Calculated properties

SCAN gives trigonal SrHg₂As₂ [P3̄m1] an electronic density of states near the Fermi level (within about 0.2 eV) of 0.065 states/eV per atom.
DFT-PBE predicts that PtNi3Ge2Si2 [Pm] (-1% biaxial strain in the (001) plane) has an a-axis lattice constant of 5.337 angstrom, a lattice parameter b of 3.458 angstrom, a unit cell dimension c of 5.935 angstrom, a density of 8.681 g cm⁻³, a mean nearest-neighbour distance of 2.349 angstrom and a smallest first-neighbour distance of silicon of 2.257 angstrom.
MACE-MPA-0 (machine-learned potential) gives rhombohedral ScGaAl₂O₆ [R3] a cell volume per atom of 9.8 Å3/atom.
PBE+D3(BJ) gives monoclinic WReSeTe₃ [Pm] a cell volume per atom of 23.4 Å3/atom.
LDA (VWN) gives monoclinic TiAl₅ [C2/m] (in the unit cell of NiAl₅) an electronic density of states near the Fermi level (within about 0.2 eV) of 0.491 states/eV per atom.
DFT-PBEsol predicts that monoclinic Ir₄InAlB₄ [C2/m] has a formation energy of -0.31 eV per atom.
DFT-PBE predicts that ScLuAl2O6 [Pmma] has a harmonic mean of the directional hole effective masses of 1.176 m0.
DFT (r2SCAN) predicts that rhombohedral In₄AlP₂Sb₃ [R3m] has a computed electronic band gap of 0.00 eV.
DFT-PBE predicts that monoclinic Ti₂MoFe [P2/m] (ε_[001] = -2%, uniaxial) has an a-axis lattice constant of 2.790 angstrom, a lattice parameter b of 4.156 angstrom, a unit cell dimension c of 5.038 angstrom, a density of 7.110 g cm⁻³, a mean nearest-neighbour distance of 2.565 angstrom and a smallest first-neighbour distance of molybdenum of 2.603 angstrom.
DFT (LDA) predicts that LiNiAl2 [Fm-3m] (at 2 GPa) has a minimum optical phonon frequency ω_min at the Γ point (imaginary modes negative) of 235.2 1/cm.
vdW-DF2 predicts that triclinic vanadium(V) oxide arsenate [P1̄] ((001) plane strained biaxially by +2%) (remark: doubtful) has a harmonic mean of the directional hole effective masses of 7.569 m0.
DFT (r2SCAN) predicts that monoclinic CoPtGeSi [Pm] (remark: doubtful: it includes the strain energy of another functional's geometry) has a formation energy of -0.41 eV per atom.
DFT-PBE gives a sheet of ReSeS (on the lattice of TaSeS) an electronic density of states near the Fermi level (within about 0.2 eV) of 0.692 states/eV per atom.
DFT (LDA) predicts that cubic dicobalt silicide [Fm3̄m] (AFM stacking of FM (110) layers) (remark: doubtful: it includes the strain energy of another functional's geometry) has an energy relative to the ferromagnetically initialized state of 1.17 meV per Co atom.
Experiment gives AlAs (F-43m) a smallest direct gap of 3.13 eV (Γ point). MS2 gives cubic aluminium arsenide a computed minimum direct band gap of 2.727 eV.
SevenNet-l3i5 (machine-learned potential) predicts that tetragonal NaAgCl₂ [P4/mmm] (+2.4% (110) biaxial strain, out-of-plane dimension fixed) has an elastic strain energy of 5.333 meV atom⁻¹ and a direction-averaged in-plane stress σ_ip (positive for tension) of 1.466 GPa.
PET-OMat-S (machine-learned potential) predicts that Zn2SSe [P3m1] (+3% biaxial strain in the (0001) plane) has a cell volume per atom of 22.8 Å3/atom.
DFT (LDA) predicts that In3V3N8 [P-6] (remark: doubtful: it includes the strain energy of another functional's geometry) has a formation energy of -0.65 eV per atom.
DFT-PBEsol predicts that orthorhombic Pb₂Sn₂S₃Te [Pmmm] (remark: doubtful: it includes the strain energy of another functional's geometry) has a formation energy of -0.39 eV per atom.
AM05 gives WC-type tungsten mononitride (uniaxial ε_[11̄00] = +1.6%, ε_⊥ = 0) an electronic density of states near the Fermi level (within about 0.2 eV) of 0.523 states/eV per atom and a mean Fermi velocity ⟨v_F⟩ of 6.933 10⁵ m/s.
optB88-vdW predicts that a sheet of Ta2W2MoS10 (remark: doubtful: it includes the strain energy of another functional's geometry) has a formation energy of -1.06 eV per atom.
In the lab, unstrained YCl3 (C2/m) shows a density of 2.67 g/cm³. DFT (r2SCAN) predicts that YCl3 [P63/m] (-1.6% uniaxial strain along [0001]) has an a-axis lattice constant of 7.599 angstrom, a unit cell dimension c of 3.892 angstrom, a density of 3.332 g cm⁻³, a mean nearest-neighbour distance of 2.747 angstrom, a smallest first-neighbour distance of yttrium of 2.747 angstrom and a longest Y bond length in the first coordination shell of 3.056 angstrom.
Experimentally, YTaO4 (M' monoclinic, P2/c) has a formation enthalpy of -2067 kJ/mol (powder, 298 K, oxide melt solution calorimetry with literature oxide enthalpies). DFT-PBE gives tetragonal yttrium orthotantalate [P4̄m2] a formation energy of -3.06 eV per atom.
DFT-PBE gives orthorhombic Ta₂AsP [Imm2] (shear strain of +3% between the [010] and [100] directions) an electronic density of states near the Fermi level (within about 0.2 eV) of 0.139 states/eV per atom, an elastic strain energy of 8.759 meV atom⁻¹ and a σ_shear of 5.584 GPa.